Computed values

r²SCAN run on Sr₂PbHfSi₂O₁₀ (P-1) finished: volume = 14 A^3/atom
r²SCAN run on Ag₃As₂O₆ (P6₃/mcm) finished: volume = 13 A^3/atom
r²SCAN run on Co₄Ni₅Al (Cmmm) finished: volume = 11 A^3/atom
r²SCAN run on dibismuth trimolybdenum dodecaoxide (Pbcn), NSP calculation finished: volume = 22 A^3/atom; vs lab value: Bi2Mo3O12 (P21/c): volume = 13.99 Å³/atom (diffraction)
r2SCAN+rVV10 run on Ce2Y2O7 (Fd-3m) finished: volume = 14 A^3/atom
HSE06+D3 run on GaAl₂Te₃ (C2/m) finished: volume = 29 A^3/atom
r²SCAN run on Nb₇C₆ (R-3m) finished: volume = 12 A^3/atom
r²SCAN run on BaLaPd₄Ge₂Si₂ (P4/mmm) finished: volume = 20 A^3/atom
SCAN run on ZrWO₄ (P2₁/c) finished: volume = 12 A^3/atom
r²SCAN run on Sr2IrO4 (I41/acd) finished: volume = 14 A^3/atom; vs lab value: volume = 13.89 Å³/atom (diffraction)
r²SCAN run on B-tantala (C2/c) finished: volume = 12 A^3/atom; vs lab value: Ta2O5 (Pmmm): volume = 12.73 Å³/atom (diffraction)
HSE06 run on Sr₄AgAsSeS₂ (P6₃/mmc) finished: volume = 28 A^3/atom
r2SCAN+rVV10 run on Sc4N3Br (P63/mmc) finished: volume = 13 A^3/atom
r2SCAN+rVV10 run on Ba₃PoS₂ (P6₃/mmc) finished: volume = 37 A^3/atom
r²SCAN run on Ba₃SbN (Cmcm) finished: volume = 36 A^3/atom
HSE06 run on YZnAsS (P3m1) finished: volume = 23 A^3/atom
r²SCAN run on Al₄BiSb₃ (I-42m) finished: volume = 30 A^3/atom
r2SCANh run on Zn₈Ge₆IrSbO₂₄ (P-1) finished: volume = 10 A^3/atom
r²SCAN run on aluminum titanate (Cc) finished: volume = 9 A^3/atom
r2SCANh run on AuGa₃₁As₈P₂₄ (R3m) finished: volume = 21 A^3/atom
r²SCAN run on BaMg2Cl6 (P-31m) finished: volume = 27 A^3/atom
r2SCANh run on Ba₁₂Mn₂₃BeP₂₄ (I222) finished: volume = 22 A^3/atom
r²SCAN run on Ag8Ru8O27 (R3m) finished: volume = 12 A^3/atom
r²SCAN run on ZrFe₄Si₂ (Pnnm) finished: volume = 13 A^3/atom
r2SCAN+rVV10 run on HgGeF6 (R-3) finished: volume = 13 A^3/atom
r2SCAN+rVV10 run on Ge₂Ta₂O₇ (Cmc2₁) finished: volume = 13 A^3/atom
r²SCAN run on Ta₅Ag (C2/m) finished: volume = 18 A^3/atom
r2SCAN+rVV10 run on InAlSb₂ (I-42d) finished: volume = 32 A^3/atom
r²SCAN run on TiZnGa₂ (P4₂/mmc) finished: volume = 15 A^3/atom
r²SCAN run on BaLa₂Ni₆B₆C₃ (I4/mmm) finished: volume = 12 A^3/atom
HSEsol run on La2Lu10Mg9Ga4Ge5Ta2O48 (I-4) finished: volume = 12 A^3/atom
r²SCAN run on Rb₂MgAlGe₂ (P-4m2) finished: volume = 29 A^3/atom